First-principles data

- CoLa₂SiO₆ (space group P4/mmm): PET-OMat-S (machine-learned potential) (remark: without LO-TO splitting) highest zone-center phonon frequency 828 cm-1
- β-AlNi: PET-OMAD-S (machine-learned potential) (remark: without LO-TO splitting) highest zone-center phonon frequency 297 cm-1
- fluorite ThO₂, shear strain of +5.4% between the [001] and [110] directions: r²SCAN (remark: without LO-TO splitting) highest zone-center phonon frequency 456 cm-1; vs observed: unstrained ThO2 (Fm-3m): highest zone-centre phonon 465.7 cm⁻¹ (Raman)
- MoW₂Si₆ (space group Fmmm): PET-OMAD-S (machine-learned potential) (remark: without LO-TO splitting) highest zone-center phonon frequency 422 cm-1
- wurtzite InP (space group P63mc), +1.6% uniaxial strain along [1-100], other dimensions held: GGA-PBEsol (remark: without LO-TO splitting) highest zone-center phonon frequency 320 cm-1; vs observed: unstrained InP (zincblende, F-43m): highest zone-centre phonon 308.2 cm⁻¹ (4.2 K, quoted from earlier work)
- ordered Ta₀.₂₅Nb₀.₇₅P (space group C2), -3% (001) biaxial strain: PET-OMat-S (machine-learned potential) (remark: without LO-TO splitting) highest zone-center phonon frequency 443 cm-1
- SbInSe₂Te, 2D form: PBE+D3 (remark: without LO-TO splitting) highest zone-center phonon frequency 191 cm-1
- Al₃P₂As (space group P3m1): r2SCAN+D3(BJ) (remark: without LO-TO splitting) highest zone-center phonon frequency 450 cm-1
- NaHF₂ (space group R3̄m): GGA-PBE (remark: without LO-TO splitting) highest zone-center phonon frequency 1475 cm-1; vs observed: highest zone-centre phonon 1500 cm⁻¹ (A2u, HF2 asymmetric stretch, broad band, vibrational and neutron spectroscopy)
- RuTiO₄ (space group P4̄2₁m), uniaxial strain ∥ [001]: -1%: SevenNet-0 (machine-learned potential) (remark: without LO-TO splitting) highest zone-center phonon frequency 701 cm-1
- Ni₃PtGe₂Si₂ (space group P4mm): SevenNet-l3i5 (machine-learned potential) (remark: without LO-TO splitting) highest zone-center phonon frequency 351 cm-1
- Zn₃Co (space group P4₂/mnm): SevenNet-l3i5 (machine-learned potential) (remark: without LO-TO splitting) highest zone-center phonon frequency 353 cm-1
- SnMgSi₂O₇ (space group C2): MACE-MPA-0 (machine-learned potential) (remark: without LO-TO splitting) highest zone-center phonon frequency 1111 cm-1
- MoW₂N₃ (space group Amm2): MACE-MPA-0 (machine-learned potential) (remark: without LO-TO splitting) highest zone-center phonon frequency 584 cm-1
- B1 InN, lattice parameters set to ZrN values: PET-OMat-S (machine-learned potential) (remark: without LO-TO splitting) highest zone-center phonon frequency 325 cm-1; vs observed: InN (F-43m): highest zone-centre phonon 457 cm⁻¹ (film, Raman scattering)
- SnZrSe₄, 2D form: GGA-PBE (remark: without LO-TO splitting) highest zone-center phonon frequency 229 cm-1